When Ba4Ru3O10 (Cmce) is measured, the ordered moment is 1 μB (for Ru, neutron powder diffraction).
Q: What does HSEsol give for Ba4Ru3O10 (Cmce)?
A: The maximum atom-resolved spin moment is 1.209 μB.